SnSi₄ (space group C2); HSE06@PBE; computed Eg (direct): 1.619 eV
SrCaZr₂O₆ (space group Cmmm); HSE06@PBE; computed Eg (direct): 5.270 eV
Ba₂LaTaO₆ (space group C2/m), +2% biaxial strain in the (001) plane; PBEsol; computed Eg (direct): 3.659 eV
Cd₃STe₂ (space group Cm), +2.4% biaxial strain in the (001) plane; r2SCAN; computed Eg (direct): 0.615 eV
SnMgO₂ (space group P4/nmm); HSE06@PBE; computed Eg (direct): 2.388 eV
MgCd₂ZnO₄ (space group P3m1); HSE06; computed Eg (direct): 1.796 eV
B₂NP (space group R3m), +0.75% biaxial strain in the (0001) plane; HSE06@PBE; computed Eg (direct): 2.262 eV
SiO₂ (space group Fddd); WC; computed Eg (direct): 5.740 eV; vs observed: SiO2 (P42/mnm): optical gap 8.75 eV (single crystal, 290 K, optical absorption threshold)
In₃AlN₄ (space group P3m1); r2SCAN; computed Eg (direct): 0.616 eV
α-TiNBr (space group Pmmn), -1.5% uniaxial strain along [001]; LDA (VWN); computed Eg (direct): 0.488 eV
MgPb₂S₂Se (space group Imm2); HSE06; computed Eg (direct): 1.732 eV
Ga8Te3Se3S2 (space group Cm), +1.5% uniaxial strain along [010]; PBE+D3(BJ); computed Eg (direct): 0.536 eV
Ba₂SbNbO₆ (space group Amm2); HSE06@PBE; computed Eg (direct): 1.803 eV
GeTe, nanosheet; WC; computed Eg (direct): 0.789 eV
Bi₂O₂Te (space group I4/mmm), on the lattice of Bi2O2Se; PBE+D3(BJ) (remark: doubtful: the gap is so narrow that the bands may be crossed or inverted); computed Eg (direct): 1.248 eV
GeSiCSn (space group Pmn2₁), -1% uniaxial strain along [001]; r2SCAN+rVV10; computed Eg (direct): 0.401 eV
Be4SeS3 (space group P-43m); HSE06@PBE; computed Eg (direct): 3.595 eV
GeSiN₂O (space group P2₁), +2% uniaxial strain along [010]; optB88-vdW; computed Eg (direct): 3.618 eV
InS (space group C2/m); LDA; computed Eg (direct): 1.318 eV; vs observed: InS (orthorhombic, Pnnm): smallest direct gap 2.58 eV (single crystal, 10 K, optical absorption)
InGaN₂ (space group P3m1), at 6 GPa; PBE; computed Eg (direct): 0.366 eV; vs observed: In0.5Ga0.5N (alloy, wurtzite, P63mc): band gap 1.75 eV (film, 295 K, optical absorption)
GaAl₂As₃ (space group P3m1); PBEsol; computed Eg (direct): 1.057 eV
In₂AlP₃ (space group P3m1), -1.6% uniaxial strain along [0001]; PBE; computed Eg (direct): 1.172 eV
CsAlO₂ (space group Fd3̄m), +2% biaxial strain in the (001) plane; PBEsol; computed Eg (direct): 4.189 eV
zinc-blende SnC (space group F4̄3m); RPBE; computed Eg (direct): 0.642 eV